Simulation summary

Y5BiSb4 in R-3m; r2SCAN+rVV10; formation energy -1.35 eV/atom
Tb$_3$Ru$_2$Ge$_3$ in Cmcm, #63; r2SCAN (remark: metallic, and in good metals electrons carry most of the heat); B/G 1.83; P-wave velocity V$_P$ 4.49 km/s; transverse sound velocity 2.52 km/s; mean sound velocity v$_m$ 2.81 km/s; Debye temperature T$_D$ 307 K; κ$_L$,min 0.72 W/m·K
CsTl$_2$PbBr$_5$ in Immm, #71; r2SCAN+rVV10; average volume per atom 40.1 Å³ per atom
Sb$_3$O$_4$Cl in P2/c, #13; r2SCAN; average electron effective mass 1.00 m0
La$_4$IrTe$_3$ in P2/c, #13; r2SCAN+rVV10; saturation magnetic polarisation J$_s$ 0.039 T; electron spin polarisation at ε$_F$ -44 %
Cs$_3$Sm$_2$TbS$_6$ in C2/m, #12; r2SCAN+rVV10; electron DOS mass m$_{de}$ 1.2 m0; N$_C$ (300 K) 3.3e+19 cm^-3; energy difference between the first and second conduction bands 0.55 eV; effective hole mass 1.0 m0; hole DOS mass m$_{dh}$ 1.9 m0; effective density of states in the valence band at 300 K 6.6e+19 cm^-3
K2TlCuCl5 in P4/mmm; r2SCAN+rVV10; total magnetic moment per atom 0.06 Bohr magnetons per atom
TlCoPaS$_3$ in Cmcm, #63; r2SCAN; absolute value of the spin moment μ$_S$ at the Co site (SOC included) 1.69 μ_B; absolute value of the spin moment μ$_S$ at the Pa site (SOC included) 0.50 μ_B; total spin magnetization with SOC 1.03 μB per formula unit
C$_4$H$_8$N$_2$NiO$_6$ in P2$_1$/c, #14; r2SCAN+U+rVV10; N–H nearest-neighbor distance 1.02 Å; H–C nearest-neighbor distance 1.10 Å; C–O nearest-neighbor distance 1.25 Å; Ni–O nearest-neighbor distance 2.04 Å
MgPd$_2$PtB in P4/mmm, #123; r2SCAN; shear modulus μ 27.5 GPa; Young's modulus 78.1 GPa; Poisson ratio (ν) 0.42; density 10.2 g/cc; bulk modulus −V(∂P/∂V) 164 GPa; universal anisotropy factor A$_U$ 14
CaCr2(PO4)2 in P-1; HSE06; calculated VBM–CBM gap 3.91 eV
PtSb in P2$_1$/m, #11; r2SCAN; formation energy -0.36 eV/atom [experimental value: PtSb (P63/mmc): formation enthalpy -105 kJ/mol (298.15 K, direct synthesis calorimetry)]
CsFeIO$_6$ in P312, #149; r2SCAN; formation energy -1.00 eV/atom
Sc$_2$FeIr$_5$B$_2$ in P4/mbm, #127; r2SCAN; 2p-projected electron count per B site in the occupied bands 2.6; mean energy of the filled boron 2p states measured from the Fermi level -5.38 eV
Sc$_2$Ge$_3$ in Immm, #71; r2SCAN; 11 component of the elastic stiffness tensor in Voigt notation 145 GPa; 12 component of the elastic stiffness tensor in Voigt notation 67.5 GPa; 13 component of the elastic stiffness tensor in Voigt notation 57.8 GPa; 22 component of the elastic stiffness tensor in Voigt notation 130 GPa; 23 component of the elastic stiffness tensor in Voigt notation 39.0 GPa; 33 component of the elastic stiffness tensor in Voigt notation 194 GPa
Na5InO4 in Pbca; r2SCAN; In–O nearest-neighbor distance 2.07 Å; Na–O nearest-neighbor distance 2.28 Å